| formula | symmetry | system | expt. | theory | remark | result |
|---|---|---|---|---|---|---|
| CsCl-type AgLa | Pm-3m | - | C11 = 60.3 GPa (270 K, elastic constant measurement), C12 = 43.2 GPa (270 K, elastic constant measurement) | GGA-PBE | - | density of electronic states g(E) within roughly 0.2 eV on either side of the Fermi level 1.095 states/eV per atom; average Fermi velocity 4.424 10⁵ m/s; Voigt–Reuss–Hill shear modulus 13.57 GPa; Young's modulus E in the Hill approximation 37.37 GPa; single-crystal elastic constant C11 59.48 GPa; single-crystal elastic constant C12 46.10 GPa |
| FeMnAs2O6 | Cm, No. 8 | - | - | LAK | - | density of electronic states g(E) within roughly 0.2 eV on either side of the Fermi level 0.212 states/eV per atom; spin polarisation in the vicinity of the Fermi level -35.15 %; max. atomic spin moment m_s 4.115 μ_B |
| Sr2InMnO5F | Pmmm | - | - | r²SCAN | not the ground state; doubtful | density of electronic states g(E) within roughly 0.2 eV on either side of the Fermi level 0.085 states/eV per atom; spin polarisation in the vicinity of the Fermi level 0.55 % |
| CoPdOS | R3m, No. 160 | +2.4% strain along the [0001] axis, no transverse cell relaxation | - | AM05 | doubtful | density of electronic states g(E) within roughly 0.2 eV on either side of the Fermi level 0.550 states/eV per atom |
| ZnSn4Se5 | I4/mmm, No. 139 | pressure: 2 GPa | - | GGA-PBEsol | - | density of electronic states g(E) within roughly 0.2 eV on either side of the Fermi level 0.112 states/eV per atom |
| bismuth | Im-3m, No. 229 | - | - | revPBE | - | density of electronic states g(E) within roughly 0.2 eV on either side of the Fermi level 0.690 states/eV per atom; average Fermi velocity 12.96 10⁵ m/s |
| Heusler MnRu2Si | Fm-3m | - | - | GGA-PBE | not the ground state | density of electronic states g(E) within roughly 0.2 eV on either side of the Fermi level 0.580 states/eV per atom; average Fermi velocity 2.968 10⁵ m/s; spin polarisation in the vicinity of the Fermi level 95.60 %; max. atomic spin moment m_s 2.788 μ_B |
| ReMoP2 | P-3m1, No. 164 | constrained to the MoHfP2 lattice | - | LDA | - | density of electronic states g(E) within roughly 0.2 eV on either side of the Fermi level 0.657 states/eV per atom |
| SnInAg | P3m1, No. 156 | - | - | GGA-PBE | - | density of electronic states g(E) within roughly 0.2 eV on either side of the Fermi level 0.440 states/eV per atom; average Fermi velocity 9.667 10⁵ m/s |
| germanium ditelluride | P42/nmc, No. 137 | - | - | GGA-PBE | - | density of electronic states g(E) within roughly 0.2 eV on either side of the Fermi level 0.388 states/eV per atom |
| antimony tritelluride | C2/c, No. 15 | pressure: 2 GPa | - | PBE+D3(BJ) | - | density of electronic states g(E) within roughly 0.2 eV on either side of the Fermi level 0.383 states/eV per atom |
| MoCrC2 | R-3m, No. 166 | (0001) in-plane biaxial strain of +2%, no out-of-plane cell relaxation | - | rSCAN | - | density of electronic states g(E) within roughly 0.2 eV on either side of the Fermi level 0.411 states/eV per atom; average Fermi velocity 3.659 10⁵ m/s; spin polarisation in the vicinity of the Fermi level 12.62 %; max. atomic spin moment m_s 2.487 μ_B; strain energy E_s 15.70 meV per atom; average in-plane normal stress (+ tensile, − compressive) 12.70 GPa |
| NdTlTe2 | R-3m, No. 166 | constrained to the CsNdTe2 lattice | - | GGA-PBEsol | - | density of electronic states g(E) within roughly 0.2 eV on either side of the Fermi level 1.428 states/eV per atom; average Fermi velocity 0.773 10⁵ m/s; spin polarisation in the vicinity of the Fermi level 97.89 %; max. atomic spin moment m_s 3.040 μ_B |
| Ni6FeMn | P4/mmm, No. 123 | - | - | GGA-PBE | - | density of electronic states g(E) within roughly 0.2 eV on either side of the Fermi level 0.741 states/eV per atom; spin polarisation in the vicinity of the Fermi level -39.29 %; max. atomic spin moment m_s 3.374 μ_B |
| ZrHfCN | P3m1, No. 156 | - | - | GGA-PBEsol | - | density of electronic states g(E) within roughly 0.2 eV on either side of the Fermi level 0.322 states/eV per atom; average Fermi velocity 5.052 10⁵ m/s |
| SnC7 | P-6m2, No. 187 | - | - | GFN1-xTB (tight binding) | doubtful: it relaxed to a cell whose proportions differ from the given one's by over 8% | density of electronic states g(E) within roughly 0.2 eV on either side of the Fermi level 0.144 states/eV per atom |